Simulation summary

crystal & space group & system & functional & remark & result & experiment \\
\hline
IrCs$_2$Cl$_3$I$_3$ & R3m, #160 & - & r²SCAN & - & density of states within about 0.2 eV of the Fermi level 0.754 states/eV per atom; spin polarisation near the Fermi level -94.89 %; largest spin moment on one atom 0.565 μB & - \\
LiCoF$_{4}$ & #14 & -3% [100] uniaxial strain & PBE & not the ground state; doubtful & calculated band gap 0.3 eV & - \\
Cu2ScGaO4 & P-3m1 & - & LDA & doubtful: it includes the strain energy of another functional's geometry & energy of formation -2.1 eV/atom & - \\
zinc-blende Si$_{0.5}$Ge$_{0.5}$ & - & at a pressure of 4 GPa & revTPSS & without LO-TO splitting & top optical phonon 428 cm-1 & Si0.5Ge0.5 (diamond-type random alloy, Fd-3m): highest zone-centre phonon = 490 cm⁻¹ (film, 300 K, Raman scattering) \\
AuNiIn$_{8}$ & #21 & - & MACE-MPA-0 (machine-learned potential) & - & shear modulus (Hill average) 9.08 GPa; Young's modulus (Hill average) 25.41 GPa; Poisson's ratio (Hill average) 0.400; longitudinal speed of sound in a polycrystal 2.604 km/s; transverse speed of sound in a polycrystal 1.065 km/s; elastic Debye temperature 123.8 K & - \\
Ca$_{2}$AsH & #123 & - & PBEsol & without LO-TO splitting & top optical phonon 864 cm-1 & - \\
PdNi$_{3}$Si$_{4}$ & #6 & -3% (001) biaxial strain & PBEsol & - & calculated band gap 0.0 eV & - \\
delta-Pd2Al3 & P-3m1 & - & rSCAN & - & calculated band gap 0.0 eV & - \\
AuCu & #123 & same cell size and shape as NiCu & PBEsol & - & mean distance to the nearest neighbour 2.466 Å; mean distance from the Au site to its 12 nearest neighbours 2.481 Å & - \\
K$_{3}$InCl$_{6}$ & #225 & - & PBEsol & - & mean electron mass 0.47 m_e & - \\
CuPt-type copper thiogallate & - & - & MACE-MPA-0 (machine-learned potential) & - & energy of formation -0.4 eV/atom & - \\
TiTaSi$_{4}$ & #22 & at a pressure of 16 GPa & MACE-MPA-0 (machine-learned potential) & - & volume 13 Å³/atom & - \\
CuTa & #63 & - & PBE & doubtful: it includes the strain energy of another functional's geometry & energy of formation 0.1 eV/atom & - \\
Zn4S3O & P3m1 & -1% biaxial strain in the (0001) plane & HSE06 & - & calculated band gap 1.9 eV & - \\
NbWS$_{3}$Te & #25 & +1.6% [001] uniaxial strain & PBE+D3(BJ) & - & volume 20 Å³/atom & - \\
Sm$_{2}$Fe$_{8}$Co$_{13}$B$_{6}$ & #225 & - & PBE & - & energy of formation -0.1 eV/atom & - \\
Hf$_{8}$C$_{3}$N$_{3}$ & #12 & - & PET-OMAD-S (machine-learned potential) & - & lowest optical phonon at the zone centre (negative if imaginary) 85.57 cm⁻¹ & - \\
hcp elemental ruthenium & - & +2% (0001) biaxial strain & LDA & - & lowest optical phonon at the zone centre (negative if imaginary) 209.0 cm⁻¹ & - \\
monoclinic disodium carbonate & - & - & LDA & doubtful & hole mass (harmonic mean over directions) 2.925 m_e & - \\
ZrSi$_{3}$O$_{8}$ & #71 & - & r²SCAN & - & calculated band gap 3.8 eV & - \\
β-titanium & - & - & r²SCAN & - & density of states within about 0.2 eV of the Fermi level 2.224 states/eV per atom; mean Fermi velocity 3.026 10⁵ m/s & - \\
CdZn$_{2}$Te$_{3}$ & #156 & +1% [1-100] uniaxial strain & PBE & - & volume 32 Å³/atom & - \\
Ga$_{3}$AlP$_{2}$Sb$_{2}$ & #24 & - & PET-OMat-S (machine-learned potential) & - & shear modulus (Hill average) 35.55 GPa; Young's modulus (Hill average) 88.38 GPa; highest zone-centre vibration of the computed cell 366.8 cm⁻¹; energy relative to the Pmm2 order -0.170 meV/atom & - \\
LiInV$_{2}$O$_{7}$ & #5 & - & PBE+U & - & energy of formation -2.3 eV/atom & - \\